{"compound": "Cs2CaCl4", "space_group": "I4/mmm, tetragonal", "method": "G0W0@r2SCAN, before the exciton", "computed fundamental gap from G0W0 without electron–hole interaction [eV]": 8.30}
{"compound": "Na2Fe2OSe2", "space_group": "I4/mmm, tetragonal", "method": "DFT-r2SCAN", "computed band gap [eV]": 0.65}
{"compound": "Mg2FeRh3S8", "space_group": "R3m, rhombohedral", "method": "DFT-r2SCAN", "crystal density [g/cc]": 4.33, "energy of cohesion [eV/atom]": 4.28}
{"compound": "Ba2NiCrO6", "space_group": "Fm-3m, cubic", "method": "r2SCAN+U", "maximum magnetic moment on an individual atom [μ_B]": 1.70, "spontaneous magnetization [T]": 0.00, "magnetic energy difference ΔE = E_other − E_FM (lowest-energy other order) [meV per magnetic atom]": -24}
{"compound": "Lu2Ag", "space_group": "I4/mmm", "method": "DFT-r2SCAN", "bulk modulus B [GPa]": 66}
{"compound": "K2MnPdCl6", "space_group": "P4/m, tetragonal", "method": "r2SCAN+U", "crystal density [g/cc]": 3.08, "energy relative to competing phases [meV atom⁻¹]": 30}
{"compound": "LuTaO4", "space_group": "I41/a, tetragonal", "method": "G0W0@r2SCAN (with r2SCAN's spin-orbit coupling added)", "computed spin-orbit-corrected G0W0 minimum direct gap [eV]": 6.61, "computed E_g,dir − E_g (G0W0+SOC) [eV]": 0.12}
{"compound": "K3VO4", "space_group": "Pnma, orthorhombic", "system": "without spin polarization", "method": "r2SCAN+U", "volume per atom [A^3/atom]": 17.4, "measured": "K3VO4 (I-42m): volume 17.82 Å³/atom (diffraction)"}
{"compound": "AlNb3O6", "space_group": "P6322, hexagonal", "method": "DFT-r2SCAN", "volume per atom [A^3/atom]": 11.0}
{"compound": "α-CrO(OH)", "space_group": "R3m, rhombohedral", "method": "spin-polarised G0W0@HSE06 (with PBE+U's spin-orbit coupling added)", "CBM spin splitting (G0W0+SOC, HSE06 starting point) [eV]": 0.00, "fundamental gap from one-shot GW on top of HSE06 including spin–orbit effects [eV]": 5.64, "onset of unoccupied d states measured from E_C (G0W0+SOC, HSE06 starting point) [eV]": 0.00}
{"compound": "LiBO2", "space_group": "R-3m, rhombohedral", "method": "PBE0", "computed direct band gap [eV]": 11.23, "crystal density [g/cc]": 3.43, "energy relative to competing phases [meV atom⁻¹]": 780, "measured": "LiBO2 (P21/c): optical gap 7.56 eV (vacuum-UV transmission cutoff); LiBO2 (phase not stated): density 2.18 g/cm³ (298 K, monoclinic)"}
{"compound": "Pb2Bi2O4S", "space_group": "Cmmm, orthorhombic", "method": "rev-vdW-DF2", "magnetic moment [μ_B/atom]": 0.00}
{"compound": "ThBe2C2", "space_group": "P-3m1, trigonal", "method": "DFT-HSE06", "computed direct band gap [eV]": 0.87}
{"compound": "K2FeF5", "space_group": "P4/mmm, tetragonal", "method": "r2SCAN+U", "computed band gap [eV]": 3.33}
{"compound": "PNCl2", "space_group": "Pna21, orthorhombic", "method": "rev-vdW-DF2", "magnetic moment [μ_B/atom]": 0.00}
{"compound": "K3SbS4", "space_group": "I-43m, cubic", "method": "DFT-r2SCAN", "volume per atom [A^3/atom]": 29.1, "measured": "K3SbS4 (Cmc21): volume 29.12 Å³/atom (diffraction)"}
{"compound": "TiSi2O6", "space_group": "Fdd2", "method": "DFT-r2SCAN", "high-frequency dielectric constant ε_∞ (r2SCAN)": 2.45}
{"compound": "Ag2BaSnS4", "space_group": "I222, orthorhombic", "method": "DFT-PBE", "computed direct band gap [eV]": 0.97}
{"compound": "Y2Ir3Si5", "space_group": "Ibam, orthorhombic", "method": "DFT-PBEsol", "E_f [eV/atom]": -1.04}
{"compound": "CsC7P", "space_group": "C2/m", "method": "a learned potential, on a structure that the potential relaxed and DFT didn't", "mean atomic volume of the structure optimised with a machine-learned potential and not with DFT [A^3/atom]": 14.78, "energy of formation ΔE_f from a machine-learned interatomic potential at the geometry optimized with that potential rather than DFT [eV/atom]": -0.026, "MLIP energy above competing phases (MLIP-relaxed structure, no DFT relaxation) [meV atom⁻¹]": 100}
{"compound": "L21 Fe2CrAl", "method": "DFT-r2SCAN", "E_f [eV/atom]": 0.01}
{"compound": "VWB4", "space_group": "P6/mmm", "method": "DFT-r2SCAN", "computed band gap [eV]": 0.00}
{"compound": "SrCrHO2", "space_group": "P4/mmm", "method": "DFT-r2SCAN", "crystal density [g/cc]": 5.23, "energy of cohesion [eV/atom]": 4.80}
{"compound": "OH2SeCl4", "space_group": "P1", "method": "r2SCAN+D4", "crystal density [g/cc]": 2.36, "energy relative to competing phases [meV atom⁻¹]": 63}
{"compound": "Mn2Fe2GeP", "space_group": "P-6, hexagonal", "method": "DFT-r2SCAN", "volume per atom [A^3/atom]": 12.1}
{"compound": "NiRhAl4", "space_group": "Pmn21, orthorhombic", "method": "DFT-r2SCAN", "E_f [eV/atom]": -0.68}
{"compound": "vlasovite (Na2ZrSi4O11)", "space_group": "C2/c, monoclinic", "method": "DFT-r2SCAN", "magnetic moment [μ_B/atom]": 0.00}
{"compound": "NaLi(BF4)2", "space_group": "P21/c, monoclinic", "method": "r2SCAN0", "computed direct band gap [eV]": 12.03, "crystal density [g/cc]": 2.48, "energy relative to competing phases [meV atom⁻¹]": 4}
{"compound": "CsCu3TiS4", "space_group": "P21/m, monoclinic", "method": "r2SCAN+rVV10", "volume per atom [A^3/atom]": 21.7}
{"compound": "Ho3Al2", "space_group": "P42/mnm, tetragonal", "method": "DFT-PBE", "E_f [eV/atom]": -0.33}
{"compound": "Ca2UOs2", "space_group": "P4/mbm", "method": "DFT-r2SCAN", "E_f [eV/atom]": 0.04}
{"compound": "CaPt", "space_group": "Pm-3m", "method": "DFT-r2SCAN", "volume per atom [A^3/atom]": 20.8}